Calculated properties

Compound; Symmetry; Case; Theory; Remark; Magnetic moment per atom [Bohr magnetons per atom]; observed
RhCoNi2Al4; Amm2, orthorhombic; -; PBEsol; -; 0.0; -
1T-MnTe2; P-3m1; -; HSE06; -; 1.1; -
SmMn2Sn2; I4/mmm, tetragonal; lattice parameters set to SmMn2Ge2 values; r2SCAN; -; 2.6; -
D019 Fe3Ge; P63/mmc; -1.2% uniaxial strain along [0001]; r2SCAN; -; 1.9; unstrained Fe3Ge (hexagonal DO19, P63/mmc): saturation moment per atom = 1.637 μB (5 K, VSM magnetometry)
1T-vanadium ditelluride; -; uniaxially strained by +0.5% along [0001]; rev-vdW-DF2+SOC; -; 0.3; -
LaCeNi2Bi2; P-4m2, tetragonal; -; v2-sregTM; -; 0.1; -
FePd2Cu; I4/mmm; spins up-down-up-down; PBEsol; -; 0.0; -
ScNi2Cd; Fm-3m; on the lattice of ScPd2Cd; r2SCAN+SOC; -; 0.2; -
MnPd8; I4/mmm, tetragonal; spins antiparallel between neighbouring (101) planes; r2SCAN; -; 0.0; -
CdMnOS; Pmmn, orthorhombic; ++−− spin pattern; HSE06; -; 0.0; -
pyrochlore Y2V2O7; -; biaxially strained by +0.75% in the (111) plane; HSE06; -; 0.2; -
Co2Ru4Ni6Cu3; C2/m; -0.75% uniaxial strain along [010]; HSE06; doubtful: the run may have ended in a false, metastable or unconverged electronic or spin state; 0.7; -
Nb3Fe; P4/mmm, tetragonal; -; r2SCAN+rVV10; -; 0.3; -
Mn6BSi2; P-62m, hexagonal; ferromagnetic configuration; r2SCAN; -; 2.0; -
Ti2TaV3C4; P-3m1, trigonal; external pressure of 4 GPa; r2SCAN+rVV10; -; 0.2; -
Ba2TiRuO6; I4/mmm, tetragonal; -; r2SCAN; -; 0.2; -
Fe2PtNiN; P4/mmm, tetragonal; external pressure of 5 GPa; rVV10; -; 1.2; -
VSi2C3; Cm; -; r2SCAN+rVV10; -; 0.2; -
Hf3Co3Cu4; P3m1, trigonal; lattice parameters set to Ti3Co3Cu4 values; optPBE-vdW; -; 0.4; -
austenite (iron); -; -; LDA (VWN); -; 2.5; Fe (fcc, Fm-3m): saturation moment per atom = 2.5 μB (film, metastable fcc, epitaxial, high-spin, lattice constant 3.65 A)
CrSn; P212121; -; PBEsol; -; 0.0; -
stannite CuMn2InSe4; -; uniaxially strained by -0.5% along [110]; HSE06; -; 0.0; -
WCoPt2; P4/mmm, tetragonal; -; v2-sregTM; not the ground state; 0.4; -
YReNi4; F-43m, cubic; lattice parameters set to YMnNi4 values; r2SCAN; -; 0.7; -